Calculated properties

Crystal	Space group	System	measured	Method	Remark	Result
orthorhombic CdZn3S3Se	Pmm2, #25	Te_Se center, substituted fraction x = 1/4	-	hybrid DFT (HSE06)	-	computed widest gap in the density of states around EF 2.281 eV; computed energy separation between the highest filled and lowest empty states 2.281 eV
triclinic Sn3Ge3Se2Te4	P1, #1	-	-	hybrid DFT (HSE06)	-	computed widest gap in the density of states around EF 0.576 eV; computed energy separation between the highest filled and lowest empty states 0.576 eV
LiYF4	I41/a	neutral Y-on-Li antisite, 24-atom cell	undoped LiYF4 (scheelite, I41/a): band gap = 10.0 eV	r²SCAN+D3(BJ)	-	computed widest gap in the density of states around EF 6.128 eV; computed energy separation between the highest filled and lowest empty states 1.605 eV
CaIrO3-type magnesium metagermanate	-	-	MgGeO3 (Pbca): optical gap = 5.68 eV (polycrystal, 295 K, diffuse reflectance)	DFT (LDA)	-	computed widest gap in the density of states around EF 2.837 eV; computed energy separation between the highest filled and lowest empty states 2.837 eV
triclinic PbSnSe2	P-1, #2	Va_Pb^0 center, simulation box of 32 atoms	-	hybrid DFT (HSE06)	-	computed widest gap in the density of states around EF 0.375 eV; computed energy separation between the highest filled and lowest empty states 0.000 eV
monoclinic BaThP2O8	C2/c, #15	Va_Th^0 center, simulation box of 48 atoms	-	PBE0-1/3	-	computed widest gap in the density of states around EF 5.722 eV; computed energy separation between the highest filled and lowest empty states 2.696 eV; total spin moment ms of the cell 4 μ_B; max. atomic spin moment ms 0.656 μ_B
orthorhombic ZrTiGe2O8	Cmm2, #35	B_Ge center (site 1 of 2), substituted fraction x = 1/4	-	hybrid DFT (HSE06)	doubtful: the moment doesn't fit the electron count, so bands are partly filled on this k-mesh	computed widest gap in the density of states around EF 3.535 eV; computed energy separation between the highest filled and lowest empty states 0.000 eV; total spin moment ms of the cell 0.750 μ_B; max. atomic spin moment ms 0.220 μ_B
HgZn2S2Te	P3m1	-	-	r²SCAN+D3(BJ)-ATM	-	computed widest gap in the density of states around EF 0.269 eV; computed energy separation between the highest filled and lowest empty states 0.269 eV
zinc metagermanate ilmenite	-	-	-	mTASK	-	computed widest gap in the density of states around EF 4.230 eV; computed energy separation between the highest filled and lowest empty states 4.230 eV
Cs2CaF4	I4/mmm	Rb substituting for Cs, 1 in 10	-	r²SCAN50	-	computed widest gap in the density of states around EF 11.73 eV; computed energy separation between the highest filled and lowest empty states 11.73 eV
tetragonal WO3 (tungstic oxide)	P-42_1m, #113	-	WO3 (phase not stated): band gap = 2.8 eV (indirect, approximate)	DSH	-	computed widest gap in the density of states around EF 3.284 eV; computed energy separation between the highest filled and lowest empty states 3.284 eV
HfGeO4	C2/c	N substituting for O, 1 in 16	-	HSE06@PBE	-	computed widest gap in the density of states around EF 2.759 eV; computed energy separation between the highest filled and lowest empty states 2.636 eV; total spin moment ms of the cell 1 μ_B; max. atomic spin moment ms 0.276 μ_B
AlSeAt	C2/m	Te substituting for Se, 1 in 12	-	DD-r²SCANH+SOC	-	computed widest gap in the density of states around EF 2.289 eV; computed energy separation between the highest filled and lowest empty states 2.289 eV
monoclinic GdNbO4 (gadolinium orthoniobate)	C2/c, #15	H_O center (4-fold site), H doping level: 6.25%	undoped GdNbO4 (monoclinic fergusonite, C2/c): band gap = 4.93 eV (powder, UV-vis diffuse reflectance)	DFT (r2SCAN)	-	computed widest gap in the density of states around EF 3.089 eV; computed energy separation between the highest filled and lowest empty states 0.624 eV
Na4TiO4	P-1	neutral O vacancy (site 3 of 4), 36-atom cell	-	GW (G₀W₀@HSE06)	doubtful	computed widest gap in the density of states around EF 3.436 eV
rhombohedral ThNF (thorium nitride fluoride)	R-3m, #166	Ta_Th center, substituted fraction x = 1/8	undoped ThNF (R-3m): band gap = 3.0 eV (approximate experimental value)	DFT-PBEsol	-	computed widest gap in the density of states around EF 2.112 eV; computed energy separation between the highest filled and lowest empty states 0.262 eV
monoclinic Sb2AsS2	C2/m, #12	Ga_As center, Ga doping level: 16.7%	-	DFT (LDA)	-	computed widest gap in the density of states around EF 0.334 eV; computed energy separation between the highest filled and lowest empty states 0.334 eV
tetragonal FrNaH2	P4/nmm, #129	Va_H^0 center (4-fold site), simulation box of 32 atoms	-	hybrid DFT (HSE06)	-	computed widest gap in the density of states around EF 2.218 eV; computed energy separation between the highest filled and lowest empty states 0.845 eV; total spin moment ms of the cell 1 μ_B; max. atomic spin moment ms 0.014 μ_B
rutile germanium oxide	P4_2/mnm, #136	Pd_Ge center, substituted fraction x = 1/16	undoped GeO2 (rutile, P42/mnm): band gap = 4.68 eV (10 K, optical absorption)	B3PW91	-	computed widest gap in the density of states around EF 3.682 eV; computed energy separation between the highest filled and lowest empty states 3.682 eV
cubic AlSb	-	Bi substituting for Al, 1 in 27	undoped AlSb (F-43m): band gap = 1.68 eV (27 K)	hybrid DFT (HSE06)	-	computed widest gap in the density of states around EF 0.766 eV; computed energy separation between the highest filled and lowest empty states 0.766 eV
YVO4	I41/amd	P substituting for V, 1 in 6	undoped YVO4 (I41/amd): band gap = 3.7 eV (phosphor host, Eu activated)	DFT (r2SCAN)	-	computed widest gap in the density of states around EF 3.268 eV; computed energy separation between the highest filled and lowest empty states 3.268 eV
tetragonal Mg2CuGaS4	I-42m, #121	Ag_Cu center, substituted fraction x = 1/5	-	GW (G₀W₀@r²SCAN)	-	computed widest gap in the density of states around EF 2.705 eV; computed energy separation between the highest filled and lowest empty states 2.705 eV
trigonal BiSb5Se2Te7	P3m1, #156	P_Se center (3-fold site), substituted fraction x = 1/6	-	mBEEF	-	computed widest gap in the density of states around EF 0.319 eV; computed energy separation between the highest filled and lowest empty states 0.000 eV
cubic Fr2AgInCl6	Fm-3m, #225	-	-	hybrid DFT (HSE06)	-	computed widest gap in the density of states around EF 2.612 eV; computed energy separation between the highest filled and lowest empty states 2.612 eV
CuInSnS4	Imma	Cd substituting for In, 1 in 4	undoped CuInSnS4 (alloy, Fd-3m): band gap = 1.52 eV (UV-vis-NIR spectroscopy)	rSCAN	-	computed widest gap in the density of states around EF 0.663 eV; computed energy separation between the highest filled and lowest empty states 0.000 eV
tetragonal Cs2PbGeBr6	I4/mmm, #139	-	-	hybrid DFT (HSE06)	-	computed widest gap in the density of states around EF 1.704 eV; computed energy separation between the highest filled and lowest empty states 1.704 eV
monoclinic SiS2 (silicon(IV) sulfide)	C2, #5	Al_Si center (site 1 of 2), substituted fraction x = 1/16	-	hybrid DFT (HSE06)	-	computed widest gap in the density of states around EF 3.490 eV; computed energy separation between the highest filled and lowest empty states 0.000 eV
Y6UO12	R-3	-	-	SCAN0	-	computed widest gap in the density of states around EF 4.798 eV; computed energy separation between the highest filled and lowest empty states 4.798 eV
orthorhombic CsB3H8 (caesium octahydrotriborate)	Cmcm, #63	Va_B^0 center (3-fold site), simulation box of 72 atoms	-	hybrid DFT (HSE06)	-	computed widest gap in the density of states around EF 4.807 eV; computed energy separation between the highest filled and lowest empty states 1.403 eV; total spin moment ms of the cell 1 μ_B; max. atomic spin moment ms 0.076 μ_B
cubic Rb2LiLuCl6	Fm-3m, #225	-	-	DD-r²SCANH	-	computed widest gap in the density of states around EF 8.674 eV; computed energy separation between the highest filled and lowest empty states 8.674 eV
SnSiGe2	P-4m2	Ga substituting for Si (site 2 of 2), 1 in 6	-	hybrid DFT (HSE06)	-	computed widest gap in the density of states around EF 0.315 eV; computed energy separation between the highest filled and lowest empty states 0.000 eV
GeSb2Te4	R3m	-	-	rVV10	-	computed widest gap in the density of states around EF 0.332 eV; computed energy separation between the highest filled and lowest empty states 0.332 eV